At the Stillinger-Weber (force field) level, Hg₃SSeTe (space group P3m1, no. 156) (remark: without LO-TO splitting) shows a highest zone-center phonon of 329 cm-1.

According to rVV10, FeBr₃ (space group R-3, no. 148) (-2.4% biaxial strain in the (0001) plane) (remark: without LO-TO splitting) has a highest zone-center phonon of 207 cm-1.

At the PET-MAD-S 1.6 (machine-learned potential) level, β-MoSi₂ (remark: without LO-TO splitting) shows a highest zone-center phonon of 402 cm-1. As measured, MoSi2 (I4/mmm) has a highest zone-centre phonon of 440 cm⁻¹ (Raman scattering).

According to PET-OMAD-S (machine-learned potential), alpha-MoB₂ (space group P6/mmm, no. 191) (-3% biaxial strain in the (0001) plane) (remark: without LO-TO splitting) has a highest zone-center phonon of 980 cm-1.

At the PBEsol level, ordered ZnS₀.₅Se₀.₂₅Te₀.₂₅ (space group Pmm2, no. 25) (remark: without LO-TO splitting) shows a highest zone-center phonon of 302 cm-1.

At the PBEsol level, ordered Sn₁.₅Si₁.₅N₄ (space group P-6, no. 174) (remark: without LO-TO splitting) shows a highest zone-center phonon of 948 cm-1.

At the MACE-MPA-0 (machine-learned potential) level, HfAl₂PbO₆ (space group P4/mmm, no. 123) (remark: without LO-TO splitting) shows a highest zone-center phonon of 841 cm-1.

At the r2SCAN+D3(BJ) level, ordered AlAs₀.₅Sb₀.₅ (space group P-4m2, no. 115) (remark: without LO-TO splitting) shows a highest zone-center phonon of 371 cm-1.